First-principles data

rhombohedral lithium platinum fluoride (LiPtF6) (No. 148); AM05; volume: 11.8 Å3/atom
hexagonal SbNbC2 (No. 186); r2SCAN meta-GGA; volume: 19.5 Å3/atom
AlSb (aluminum antimonide); PBE+D3(BJ); volume: 29.0 Å3/atom [experimental value: volume = 28.86 Å³/atom (diffraction)]
tetragonal Dy-Co-In compound DyCo2In7 (No. 139); DFT (PBE); volume: 21.9 Å3/atom
HoRu2Ge2 (I4/mmm); PET-OMat-S (machine-learned potential); volume: 17.8 Å3/atom
monoclinic lead zirconium niobium oxide (Pb3ZrNb2O9) (No. 6); MACE-MPA-0 (machine-learned potential); volume: 14.6 Å3/atom
In2Al4N5Sb (P3m1), -1% biaxial strain in the (0001) plane; rev-vdW-DF2; volume: 14.3 Å3/atom
monoclinic W3NbS3Se5 (No. 8), -1.5% uniaxial strain parallel to [001]; PBE+D3(BJ); volume: 19.1 Å3/atom